{"formula": "triclinic NaAlSnTeSe3", "sg": "P1", "xc": "HSE12", "calculated bandgap energy [eV]": 3.0}
{"formula": "orthorhombic Pd6In3Mg2Ga", "sg": "Cmmm", "xc": "r2SCAN+SOC", "density of electronic states g(E) within roughly 0.4 eV on either side of the Fermi level [states/eV per atom]": 0.365}
{"formula": "RbMoSeO6", "sg": "P312", "case": "+1% uniaxial strain along [11-20]", "xc": "GGA-PBEsol", "volume per atom [Å³ per atom]": 16}
{"formula": "scheelite SrWO4", "lab value": "highest zone-centre phonon = 921 cm⁻¹ (room-temperature Raman scattering)", "xc": "r2SCAN+D3(BJ)", "remark": "without LO-TO splitting", "highest optical phonon frequency at Γ [cm⁻¹]": 936}